With DFT-HSE06, we obtain for thortveitite-type scandium pyrogermanate a theoretical band gap of 6.37 eV.

Calculations on potassium scandium diphosphate [P312] with r²SCAN, of the electrons alone yield a refraction index of 1.651 and a Δn of 0.015.

Calculations on Cs2TiS3 [Cmcm] with HSEsol yield a theoretical direct band gap of 2.18 eV and a density of 3.77 g/cm³.

With r²SCAN+U, we obtain for MoIBr2 [Cmcm] a density of 4.42 g/cm³.

Calculations on LiMnF3 [P1] with DFT-r2SCAN yield a density of 3.52 g/cm³, a signed distance to the hull of all other phases (positive above) of 42 meV per atom and a cohesive energy Ec of 4.45 eV per atom.

With DFT-r2SCAN, we obtain for TaTiKO5 [C2/m] a volume of 14.3 Å³ per atom.

Calculations on elpasolite Cs2NaBiF6 [Fm-3m] (gap: HSE06) with the Bethe-Salpeter equation (on r²SCAN's bands) yield a lowest singlet exciton binding energy from the Bethe–Salpeter equation of 2.116 eV, an energy of the first bright exciton relative to the lowest singlet exciton of 0.000 meV, a first bright exciton's total oscillator strength of 4.10 per nm³, an oscillator strength f of the lowest-energy bright exciton, maximized over light polarization of 4.1 per nm³ and a singlet–triplet energy gap ΔEST of 1132.6 meV.

With r²SCAN+U, we obtain for NaCo2Se2O10H2 [P-1] an E_form of -1.13 eV per atom.

With r²SCAN+rVV10, we obtain for YbLaAs [I4/mmm] a net magnetic moment μ of 0.00 μB/atom.

Calculations on Ba2Fe2Al2H13 [P312] with DFT-r2SCAN yield a density of 3.96 g/cm³, a signed distance to the hull of all other phases (positive above) of 24 meV per atom, a cohesive energy Ec of 2.99 eV per atom and a density of states at the Fermi level of 0.15 per eV per atom.

With HSE06+D3, we obtain for lithium cuprate [Immm] a volume of 9.2 Å³ per atom. Measurements on it find a volume of 9.80 Å³/atom (diffraction).

Calculations on Ir4YLa [R-3m] with DFT-r2SCAN yield a density of 14.93 g/cm³, a signed distance to the hull of all other phases (positive above) of 23 meV per atom, a cohesive energy Ec of 6.90 eV per atom and a density of states at the Fermi level of 0.39 per eV per atom.

With DFT-HSE06, we obtain for SnSrAg2Se4 [I-42m] an E_form of -0.80 eV per atom.

With r²SCAN+rVV10, we obtain for chalcopyrite CuAlSe2 [I-42d] a density of 4.83 g/cm³, a signed distance to the hull of all other phases (positive above) of -35 meV per atom and a cohesive energy Ec of 4.06 eV per atom. In experiments on CuAlSe2 (I-42d), the density is 4.7 g/cm³ (chalcopyrite).

With r²SCAN+U, we obtain for MnNi2LiO4 [C2/c] a volume of 9.1 Å³ per atom.

Calculations on Ru2SbS3 [C2/m] with r²SCAN+rVV10 yield a density of 6.81 g/cm³, a signed distance to the hull of all other phases (positive above) of 85 meV per atom and a cohesive energy Ec of 4.80 eV per atom.

Calculations on strontium metatantalate [P4/mmm] (temperature: 1600) with PET-MAD, by classical dynamics at 300 K yield a coefficient of linear thermal expansion (CLTE) at 300 K from MD simulations using a universal machine-learning potential of 5.4 10⁻⁶/K.

Calculations on LaAuSe2 [Pa-3] with r²SCAN+rVV10 yield a volume of 26.1 Å³ per atom.

With PBEsol, harmonic, we obtain for lithium zirconium nitride [P-3m1] a PBEsol frequency of the lowest zone-center optical mode (imaginary given as negative) of 213 cm^-1, a highest Γ-point phonon frequency without LO-TO splitting (PBEsol) of 628 cm^-1, a lowest phonon frequency at cell-doubling q-points (PBEsol, negative if imaginary) of 90 cm^-1, a GGA-PBEsol frequency of the leading phonon instability (negative, 0 if absent) of 0 cm^-1, an upper edge of the PBEsol phonon spectrum of 682 cm^-1 and a centroid of the PBEsol phonon density of states of 414 cm^-1.

With DFT-r2SCAN, we obtain for GaPtSc [Pnma] a shear modulus of 37 GPa and an E of 103 GPa.

Calculations on NiNpSi [Pnma] with DFT-r2SCAN yield an E_form of -0.66 eV per atom.

Calculations on chalcopyrite CuAlS2 [I-42d] with an optimally tuned hybrid with spin-orbit coupling yield a theoretical band gap of 3.57 eV. In experiments on it, the band gap is 3.5 eV (chalcopyrite, direct).

With evGW0 from r²SCAN, we obtain for potassium dodecahydro-closo-dodecaborate [Fm-3] a minimum vertical QP gap in eigenvalue-only self-consistent GW with fixed W (evGW0) of 8.47 eV.

With DFT-r2SCAN, we obtain for KLiCoO2 [P21/c] a net magnetic moment μ of 0.00 μB/atom.